GGA-PBEsol gives Hf$_{3}$Sn (Pm$\bar{3}$m) a bulk modulus of 120 GPa.
r²SCAN predicts that Sr$_{3}$PbO$_{4}$ (Pm$\bar{3}$m) has a bulk modulus of 96 GPa.
PET-OMAD-S (machine-learned potential) gives Be3CdHg3S7 (R3m) a bulk modulus of 66 GPa.
PET-OMAD-S (machine-learned potential) gives SbVO$_{4}$ (Cmc2$_{1}$) a bulk modulus of 45 GPa.
GGA-PBEsol gives L12 TiIr$_{3}$ (P = 2 GPa) a bulk modulus of 338 GPa.
PET-MAD-S 1.6 (machine-learned potential) predicts that CaMoSe4 (I4_1/a, No. 88) has a bulk modulus of 38 GPa.
GGA-PBEsol predicts that In$_{3}$PAs$_{2}$ (I$\bar{4}$m2) has a bulk modulus of 59 GPa.
r²SCAN predicts that hafnium germanate (I4$_{1}$/amd) has a bulk modulus of 222 GPa. As measured, HfGeO4 (I41/a) has a bulk modulus of 242 GPa (high-pressure angle-dispersive powder X-ray diffraction).
HSE predicts that Ag7Mg (Fmmm) has a bulk modulus of 82 GPa.
rev-vdW-DF2 gives GeGaSbSe (P3m1) a bulk modulus of 30 GPa.
PET-OMat-S (machine-learned potential) predicts that ordered CaPd$_{2}$As$_{1.5}$Sb$_{0.5}$ (P$\bar{4}$m2) has a bulk modulus of 85 GPa.
PET-MAD-S 1.6 (machine-learned potential) predicts that Zr$_{12}$In$_{2}$BiAs (Fm$\bar{3}$) has a bulk modulus of 93 GPa.
GGA-PBEsol gives CdMg$_{5}$SSe$_{5}$ (P3m1) a bulk modulus of 50 GPa.
PET-MAD-S 1.6 (machine-learned potential) predicts that ScNb$_{2}$In$_{3}$ (Cmmm) has a bulk modulus of 92 GPa.
r²SCAN predicts that Sr$_{2}$ZrNbO$_{6}$ (C2/m) has a bulk modulus of 169 GPa.
r²SCAN predicts that Mg$_{3}$IrAu$_{2}$ (P4/mmm) has a bulk modulus of 109 GPa.
SevenNet-l3i5 (machine-learned potential) gives Ti$_{4}$Co$_{2}$CuIn$_{4}$ (P2/m) a bulk modulus of 91 GPa.
GGA-PBEsol predicts that LuGaB2O6 (R-3) has a bulk modulus of 177 GPa.
PET-OMat-S (machine-learned potential) gives NbCu2 (Immm) (remark: doubtful: it relaxed to a cell whose proportions differ from the given one's by over 8%) a bulk modulus of 160 GPa.
MACE-MPA-0 (machine-learned potential) gives CaMg$_{2}$CdSe$_{4}$ (Fmmm) a bulk modulus of 57 GPa.
SevenNet-l3i5 (machine-learned potential) gives Cd$_{6}$Ni (R$\bar{3}$) a bulk modulus of 57 GPa.
GGA-PBEsol predicts that Li2MoS4 (Fd-3m) has a bulk modulus of 36 GPa.
r²SCAN predicts that AsSb (C2/m) has a bulk modulus of 34 GPa.
r²SCAN gives TiWMoCo (Imm2) a bulk modulus of 216 GPa.